First-principles data

- CdZn$_2$S$_2$Se [P3m1]: PBEsol harmonic average of the effective mass of holes over crystal directions 0.274 m_0
- MgZn$_4$O$_5$ [R3m], +2% (10$\bar{1}$0) biaxial strain, out-of-plane dimension fixed: PBEsol average nearest-neighbor distance ⟨d$_{NN}$⟩ 1.996 Å, smallest first-neighbour distance of zinc 1.997 Å, maximum first-shell bond length around zinc 2.009 Å
- monoclinic AlGa2InSb4 [#6], +1.6% equibiaxial strain in (001): PBE (remark: doubtful: the k-mesh, or the interpolation on it, may be too coarse) volume 32.3 Å^3/atom
- MgCdGe$_2$O$_6$ [Pmn2$_1$]: PBEsol density ρ 6.362 g/cc, average nearest-neighbor distance ⟨d$_{NN}$⟩ 1.954 Å, unit cell dimension a 7.363 Å, b 5.241 Å, lattice parameter c 5.112 Å, Ge-site bond length averaged over the 6 nearest neighbours 1.921 Å
- Pt$_7$NiGe$_3$Si$_5$ [Pm], biaxial ε$_∥$ = -1.2%, (001) plane: PBEsol calculated electronic band gap 0.00 eV
- NaMgSb [P4/nmm]: SevenNet-l3i5 (machine-learned potential) lowest zone-center optical phonon frequency (negative if imaginary) 59.69 cm^-1
- Na$_2$CoGaO$_4$ [C2/m], +2.4% axial strain in the [010] direction: HSE03 calculated lowest direct bandgap 4.140 eV
- InAlO3 [R32], -2.4% biaxial strain in the (10-10) plane: MACE-MPA-0+D3(BJ) (machine-learned potential) volume 10.4 Å^3/atom
- Zn$_2$Sn$_2$P$_3$As [C2], biaxial ε$_∥$ = +2%, (010) plane: PBEsol harmonic average of the effective mass of holes over crystal directions 0.094 m_0, E(ε) − E(0) 5.457 meV atom⁻¹, mean biaxial stress (tension positive) 1.932 GPa
- CaYMn$_2$O$_6$ [Pmn2$_1$]: PBE+U ΔE$_f$ -2.79 eV per atom
- Hf$_2$Ti$_3$N$_5$ [R$\bar{3}$m], biaxial ε$_∥$ = -1%, (0001) plane: PBE strain perpendicular to the (0001) plane 0.780 %
- NbMoN$_2$ [P$\bar{3}$m1]: r2SCAN lowest zone-center optical phonon frequency (negative if imaginary) 189.8 cm^-1
- MgCdSn$_2$O$_6$ [R3], biaxial ε$_∥$ = -2%, (0001) plane: PBE calculated lowest direct bandgap 1.844 eV
- ω-titanium: PW91 density of states N(E) averaged over approximately E$_F$ ± 0.4 eV 1.130 states/eV per atom
- KLaSn$_2$O$_6$ [P4/mmm]: MACE-MPA-0+D3(BJ) (machine-learned potential) elastic modulus C$_{44}$ 74.62 GPa, isotropic Poisson ratio (VRH) 0.271, longitudinal acoustic velocity (polycrystalline average) 6.599 km/s, aggregate shear-wave velocity V$_S$ 3.700 km/s, elastic Debye temperature θ$_D$ 514.1 K
- cubic tungsten trioxide: r2SCAN incompressibility 256 GPa; vs observed: WO3 (P21/c): bulk modulus = 27 GPa
- Pb3Cd3S2Se4 [P4mm], +1.6% biaxial strain in the (110) plane: HSEsol calculated lowest direct bandgap 1.332 eV
- PtPd2Ni3Si3 [Pm]: PBE density of states N(E) averaged over approximately E$_F$ ± 0.2 eV 0.240 states/eV per atom
- SrAuAs [P63/mmc], -1.5% biaxial strain in the (10-10) plane: PET-OMat-S (machine-learned potential) (remark: without LO-TO splitting) top zone-centre optical mode 156 cm^-1
- Mn$_2$SnTiO$_6$ [R3]: LDA harmonic average of the effective mass of holes over crystal directions 1.374 m_0, maximum site-projected spin moment 4.361 Bohr magnetons
- cadmium oxide (CdO) [Fm$\bar{3}$m]: LDA (remark: doubtful) density of states N(E) averaged over approximately E$_F$ ± 0.2 eV 0.042 states/eV per atom
- hexagonal SmCo2Al3 [P6/mmm, No. 191], +1.5% equibiaxial strain in (0001): PBEsol (remark: doubtful) density of states N(E) averaged over approximately E$_F$ ± 0.2 eV 2.108 states/eV per atom
- FePdB [Ima2]: MACE-MPA-0 (machine-learned potential) lowest zone-center optical phonon frequency (negative if imaginary) -158.5 cm^-1
- Zn$_2$Cr$_3$SbO$_8$ [C2/m]: PBE+U volume 11.9 Å^3/atom
- Fe$_2$PtNi [Pmmm], +3% (001) biaxial strain, out-of-plane dimension fixed: PBEsol net magnetization 1.64 μB/atom
- La$_3$Co$_2$ [R$\bar{3}$], keeping the La$_3$Ir$_2$ lattice: LDA calculated electronic band gap 0.00 eV
- InBN2 [Cm]: vdW-DF-cx calculated electronic band gap 0.00 eV
- alpha-SnO [P4/nmm], -2.25% biaxial strain in the (001) plane: r2SCAN+rVV10 volume 16.4 Å^3/atom; vs observed: unstrained SnO (P4/nmm): volume = 17.48 Å³/atom (diffraction)
- Sn$_2$HfZrO$_6$ [P4/mmm]: AM05 (remark: doubtful) harmonic average of the effective mass of holes over crystal directions 0.391 m_0
- Ti$_3$Ag [Pm$\bar{3}$m], biaxial ε$_∥$ = -1%, (001) plane: r2SCAN net magnetization 0.00 μB/atom
- lithium tantalate (LiTaO$_3$) [R$\bar{3}$c]: PBE0@PBE calculated electronic band gap 5.82 eV; vs observed: LiTaO3 (R3c): band gap = 4.8 eV (powder, UV-vis diffuse reflectance)
- GeSSe, ultrathin sheet: PBE ΔE$_f$ -0.14 eV per atom